How well do first-principles methods describe KZn(CO3)F (P-6c2)?

Volume: calculated: r2SCAN meta-GGA 12.95 Å³/atom; r2SCAN+rVV10 12.73 Å³/atom | measured: 13.02 Å³/atom (293 K, diffraction)